{"compound": "MoGaN2", "space_group": "No. 156", "method": "LAK", "average volume per atom [Å3/atom]": 12.1}
{"compound": "ordered LiIn0.5Ga0.5Se2", "space_group": "No. 121", "method": "SevenNet-l3i5 (machine-learned potential)", "average volume per atom [Å3/atom]": 25.4}
{"compound": "Mg2HfO4", "space_group": "No. 55", "method": "DFT (r2SCAN)", "average volume per atom [Å3/atom]": 11.3}
{"compound": "PdIn", "space_group": "No. 166", "method": "DFT (r2SCAN)", "average volume per atom [Å3/atom]": 17.5}
{"compound": "Al5PBi2Sb2", "space_group": "R3m", "system": "+1.6% biaxial strain in the (0001) plane", "method": "DFT-PBEsol", "average volume per atom [Å3/atom]": 29.0}
{"compound": "MgTlBiCl6", "space_group": "No. 149", "method": "r2SCAN+rVV10+SOC", "average volume per atom [Å3/atom]": 29.8}
{"compound": "Ru7Pd", "space_group": "Im-3m", "method": "DFT (r2SCAN)", "average volume per atom [Å3/atom]": 14.0}
{"compound": "Rb2CdF2Cl2", "space_group": "No. 139", "method": "DFT-PBEsol", "average volume per atom [Å3/atom]": 23.4}
{"compound": "Ti4AgInN2", "space_group": "No. 187", "method": "PET-OMat-S (machine-learned potential)", "average volume per atom [Å3/atom]": 14.2}
{"compound": "tetragonal molybdenum digermanide", "system": "+1.6% uniaxial strain parallel to [001]", "method": "r2SCAN+D3(BJ)", "average volume per atom [Å3/atom]": 14.9, "experiment": "unstrained MoGe2 (Pnma): volume = 15.65 Å³/atom (diffraction)"}
{"compound": "W2Mo2Si7Ge", "space_group": "I4mm", "method": "HISS+SOC", "average volume per atom [Å3/atom]": 13.3}
{"compound": "CaHf2Ir2", "space_group": "Fmmm", "method": "hybrid DFT (HSE06)", "average volume per atom [Å3/atom]": 22.0}
{"compound": "Sb4AsPS4", "space_group": "No. 8", "method": "rVV10", "average volume per atom [Å3/atom]": 25.2}
{"compound": "TaZr2C3", "space_group": "No. 129", "method": "DFT-PBEsol", "average volume per atom [Å3/atom]": 12.1}
{"compound": "rhombohedral BTO", "system": "biaxial ε∥ = -1.6%, (11-20) plane", "method": "BEEF-vdW", "average volume per atom [Å3/atom]": 13.2, "experiment": "unstrained BaTiO3 (R3m): volume = 12.84 Å³/atom (diffraction)"}
{"compound": "CsTiO6Cl", "space_group": "No. 149", "system": "biaxial ε∥ = +2.4%, (0001) plane", "method": "DFT (r2SCAN)", "average volume per atom [Å3/atom]": 16.0}
{"compound": "thorium nitride bromide", "space_group": "No. 129", "system": "biaxial ε∥ = -1.5%, (001) plane", "method": "DFT (r2SCAN)", "average volume per atom [Å3/atom]": 22.8}
{"compound": "Ca2PtAu", "space_group": "No. 225", "method": "OFR2", "average volume per atom [Å3/atom]": 21.6}
{"compound": "cubic antiperovskite Li3SeF", "method": "r2SCAN+D3(BJ)", "average volume per atom [Å3/atom]": 12.3}
{"compound": "Ti2Rh4SiGe", "space_group": "Cmmm", "system": "+0.75% biaxial strain in the (001) plane", "method": "hybrid DFT (HSE06)", "average volume per atom [Å3/atom]": 13.8}
{"compound": "GaCuO2", "space_group": "No. 12", "method": "hybrid DFT (HSE06)", "average volume per atom [Å3/atom]": 11.0, "experiment": "GaCuO2 (R-3m): volume = 11.32 Å³/atom (diffraction)"}
{"compound": "LiTiNO", "space_group": "No. 187", "method": "PET-MAD-S 1.6 (machine-learned potential)", "average volume per atom [Å3/atom]": 10.0}
{"compound": "Pb2CdSn2S5", "space_group": "No. 166", "system": "biaxial ε∥ = +1.5%, (0001) plane", "method": "r2SCANh", "average volume per atom [Å3/atom]": 24.8}
{"compound": "ordered BeCdS0.5Te1.5", "space_group": "No. 25", "method": "MS-PBEl", "average volume per atom [Å3/atom]": 26.3}
{"compound": "ordered MgGe0.5Si0.5", "space_group": "No. 38", "method": "DFT (r2SCAN)", "average volume per atom [Å3/atom]": 19.1}
{"compound": "IrPdGeSi", "space_group": "No. 31", "method": "DFT-PBEsol", "average volume per atom [Å3/atom]": 14.9}
{"compound": "Cs2AgSb", "space_group": "No. 63", "method": "DFT (LDA)", "average volume per atom [Å3/atom]": 38.5}
{"compound": "NiIrCo2", "space_group": "No. 22", "method": "DFT-PBEsol", "remark": "doubtful: it relaxed to a cell whose proportions differ from the given one's by over 8%", "average volume per atom [Å3/atom]": 11.4}
{"compound": "ZrZn3", "space_group": "No. 194", "method": "DFT (r2SCAN)", "average volume per atom [Å3/atom]": 16.0}
{"compound": "Ti2Ru3AgAl2", "space_group": "P4/mmm", "method": "DFT-PBEsol", "average volume per atom [Å3/atom]": 14.2}
{"compound": "Na2TeBr4I2", "space_group": "No. 12", "method": "DFT-PBEsol", "average volume per atom [Å3/atom]": 33.1}
{"compound": "Ga2Al2N3As", "space_group": "No. 8", "method": "DFT (r2SCAN)", "average volume per atom [Å3/atom]": 13.5}